First-principles data

orthorhombic MgRuNiGa (Pmmm, orthorhombic) / DFT-PBEsol / average DOS within approximately ±0.4 eV of the Fermi level 0.628 states/eV per atom
(11-20) trigonal LaLuO3 surface (P3m1, trigonal), d_slab = 7.5 Å / DFT-r2SCAN / E_vac − E_VBM 4.30 eV
chalcopyrite ZnGeP2, substitutional Pb on the Ge site, Pb doping level: 25% / SCAN+rVV10 / calculated maximum gap around the Fermi energy 0.899 eV / calculated energy gap between occupied and unoccupied states 0.899 eV [measured: undoped ZnGeP2 (I-42d): band gap = 2.0 eV (single crystal, absorption edge and electroreflectance)]
tetragonal Mg5ZnO6 (P-4m2, tetragonal), substitutional P on the O site (site 1 of 3), 1/12 substitution / DFT-r2SCAN (remark: doubtful) / calculated maximum gap around the Fermi energy 0.886 eV
Ga2BAs3 (I-4m2), (100) surface, 9.4 Å film / DFT-HSE06 / calculated Eg^dir 1.222 eV
Bi2Ge3O9 (P63/m), Fe substituting for Ge, 1 in 6 / TASK / net μ_spin per cell 4 Bohr magnetons / largest local spin magnetic moment μ_spin 3.453 Bohr magnetons
monoclinic Li2HgSnS3Te (Cm, monoclinic) / SG4 / V/N 24.3 A^3/atom
tetragonal Rh8Pd (I4/mmm, tetragonal) / rVV10 (remark: doubtful: it includes the strain energy of another functional's geometry) / E_form 0.06 eV atom⁻¹
orthorhombic IrCuAl2 (Cmme, orthorhombic), neutral Al-on-Ir antisite, relative to the pure elements, supercell of 32 atoms / r2SCAN+rVV10 / formation energy 4.52 eV
nine-layer rhombohedral BaRuO3, substitutional Al on the Ru site (site 1 of 2), 1/6 substitution / DFT-r2SCAN / average DOS within approximately ±0.4 eV of the Fermi level 0.567 states/eV per atom
orthorhombic Ca2Ga2O5 (Ima2, orthorhombic), substitutional Lu on the Ca site, Lu doping level: 25% / DFT-HSE06 / calculated maximum gap around the Fermi energy 3.419 eV / calculated energy gap between occupied and unoccupied states 0.000 eV
MgSc2Ir, film, in (110) orientation,, ~9 Å thick, indexed on the ordered crystal's axes, outermost Ir replaced by Rh / optB86b-vdW / average DOS within approximately ±0.2 eV of the Fermi level 0.869 states/eV per atom
trigonal TaTiMoAl8Ni (P3m1, trigonal) / DFT (LDA) (remark: doubtful: it includes the strain energy of another functional's geometry) / energy relative to the composition-weighted average of Ta2MoAl8Ni and Ti2MoAl8Ni in their P3m1 forms -6.412 meV atom⁻¹
orthorhombic Sc3RuGa2AlZn2 (Amm2, orthorhombic) / DFT (LDA) (remark: doubtful: it includes the strain energy of another functional's geometry) / energy relative to the composition-weighted average of Sc3RuGa2Al3 and Sc3RuGa2Zn3 in their P-62m forms 0.755 meV atom⁻¹
orthorhombic BaP10 (Cmc2_1, orthorhombic), substitutional Pb on the P site (site 6 of 8), 1/60 substitution / DFT-HSE06 / substitution energy E_sub 1.74 eV
Sc2MnS4 (C2/m), N substituting for S (4-fold site), 1 in 16 / DFT-PBEsol (remark: doubtful: the moment doesn't fit the electron count, so bands are partly filled on this k-mesh) / calculated energy gap between occupied and unoccupied states 0.000 eV
A15 Nb3Ge / WC / average DOS within approximately ±0.4 eV of the Fermi level 1.130 states/eV per atom
Y3Ni2CuAl3 (P-62m), (10-10) surface, 12.1 Å film / DFT-r2SCAN / E_surf 1.61 J m-2
(100) orthorhombic Ca2ZrO4 surface (Pbam, orthorhombic), d_slab = 5.7 Å / r2SCAN+D3(BJ)-ATM / E_vac − E_VBM 5.30 eV
fergusonite GdNbO4 / DFT-r2SCAN / largest local spin magnetic moment μ_spin 6.750 Bohr magnetons
GdTe2 (P4/nmm), (100) surface, 4.4 Å film / HISS (remark: doubtful) / total magnetic moment per atom 2.33 Bohr magnetons per atom
(010) monoclinic PtAg3 surface (C2/m, monoclinic), d_slab = 5.7 Å / DFT (LDA) / work function Φ 4.74 eV
monoclinic RbCaBrI2 (P2_1/m, monoclinic) / DFT-PBEsol / B0 11 GPa
(010) monoclinic Cs2SrZn2Se4 surface (C2/m, monoclinic), d_slab = 8.4 Å / WC / electron affinity 2.66 eV